First-principles data

- Cd4SSeTe2 in #42: DFT-PBEsol mean atomic volume 30 Å^3/atom
- HgMnSSe in #8: DFT-HSE06 mean atomic volume 26 Å^3/atom
- SnGe2SSe5 in Cm, +0.8% biaxial strain in the (001) plane: HSE06+D3 mean atomic volume 24 Å^3/atom
- Ga2CuAgO4 in P-6m2: MACE-MPA-0 (machine-learned potential) mean atomic volume 12 Å^3/atom
- BaSrCuO2F2 in Cmcm: DFT-PBEsol mean atomic volume 15 Å^3/atom
- VNb2Pt2S10 in P-3m1: r2SCAN+D3(BJ) mean atomic volume 19 Å^3/atom
- Y4AsN2Se in #10: PET-MAD-S 1.6 (machine-learned potential) mean atomic volume 19 Å^3/atom
- SrTiO3 in P4mm: PBEsol+U (remark: doubtful) mean atomic volume 12 Å^3/atom; vs experimental value: SrTiO3 (Pm-3m): volume 11.91 Å³/atom (diffraction)
- Ca3Cu2O5 in #71, -0.5% equibiaxial strain in (010): PET-MAD-S 1.6 (machine-learned potential) mean atomic volume 12 Å^3/atom
- Ag2CdSnSe4 in I-4: PET-OMat-S (machine-learned potential) mean atomic volume 29 Å^3/atom
- Zr5Al2B3 in #166: DFT-r2SCAN mean atomic volume 18 Å^3/atom
- La3GeN2 in #139: mBEEF mean atomic volume 24 Å^3/atom
- SrMoFeP2 in #119: MS-PBEl mean atomic volume 19 Å^3/atom
- Ni3Sb2 in #72: DFT-r2SCAN mean atomic volume 16 Å^3/atom
- CH6F6N3As in #166, P = 4.5 GPa: r2SCAN+D3(BJ) mean atomic volume 8 Å^3/atom
- In3Se2 in #166: DFT-r2SCAN mean atomic volume 27 Å^3/atom